{"compound": "VP2O7", "space_group": "P2_1/c, #14", "system": "-0.8% biaxial strain in the (001) plane", "method": "PBEsol", "V/N [A^3/atom]": 12.9, "measured": "unstrained VP2O7 (P21): volume 12.38 Å³/atom (diffraction)"}
{"compound": "K4CdP2", "space_group": "R-3m, #166", "system": "+3% uniaxial strain along [0001], other dimensions held", "method": "LDA", "avg. NN distance rNN [angstrom]": 2.890, "distance from phosphorus to the closest atom in its first coordination shell [angstrom]": 2.389, "maximum first-shell bond length around phosphorus [angstrom]": 2.389}
{"compound": "SrBaHfSnO6", "space_group": "P4/mmm", "method": "r2SCAN", "electron effective mass m* [mₑ]": 0.39}
{"compound": "Cd3HgTe4", "space_group": "Pm", "system": "+1.5% uniaxial strain along [010]", "method": "Stillinger-Weber (force field)", "strain-induced change in total energy [meV atom⁻¹]": 1.148, "uniaxial normal stress (compression negative) [GPa]": 0.739}
{"compound": "ordered Hf0.5Ti0.5N", "space_group": "P-6m2, #187", "method": "PET-OMAD-S (machine-learned potential)", "modulus of rigidity (Hill average) [GPa]": 149.1, "isotropic Young's modulus in the Voigt–Reuss–Hill (VRH) scheme [GPa]": 371.2, "elastic modulus C11 [GPa]": 466.8, "elastic modulus C12 [GPa]": 153.8, "elastic modulus C13 [GPa]": 106.2, "elastic modulus C33 [GPa]": 520.1}
{"compound": "Ir2PtNiAl4", "space_group": "Pm, #6", "method": "PBE", "crystallographic density Dx [g cm⁻³]": 11.07, "avg. NN distance rNN [angstrom]": 2.516, "unit cell dimension a [angstrom]": 5.239, "b-axis length [angstrom]": 4.041, "cell parameter along the c axis [angstrom]": 5.566, "β (conventional cell) [degrees]": 108.3}
{"compound": "Sr4As2O", "space_group": "I4/mmm", "method": "PBE", "V/N [A^3/atom]": 28.0}
{"compound": "Fe3Au", "space_group": "Pm-3m", "method": "r2SCAN", "electronic density of states near the Fermi level (within about 0.2 eV) [states/eV per atom]": 0.960, "avg. Fermi velocity vF [10⁵ m/s]": 3.097, "spin polarisation of the electronic states near the Fermi level [%]": -69.31, "max. atomic spin moment ms [μ_B]": 3.019}
{"compound": "ordered Si0.5Sn0.5", "space_group": "P6_3/mmc, #194", "method": "GFN1-xTB (tight binding)", "remark": "doubtful: it relaxed to a cell whose proportions differ from the given one's by over 8%", "K0 [GPa]": 73}
{"compound": "magnesium silicon nitride", "space_group": "R-3m, #166", "method": "HSE06@PBE", "calculated smallest valence-to-conduction band gap at the same k-point [eV]": 6.651, "measured": "MgSiN2 (Pna21): smallest direct gap 6.35 eV (film, optical transmittance)"}
{"compound": "Ti", "space_group": "P6/mmm", "method": "PBE", "V/N [A^3/atom]": 17.1, "measured": "Ti (P63/mmc): volume 17.64 Å³/atom (diffraction)"}
{"compound": "InGa5SbAs5", "space_group": "P3m1, #156", "system": "+2% biaxial strain in the (0001) plane, other dimensions held", "method": "PET-MAD-S 1.6+D3(BJ) (machine-learned potential)", "strain-induced change in total energy [meV atom⁻¹]": 8.693, "direction-averaged in-plane stress σip (positive for tension) [GPa]": 2.745}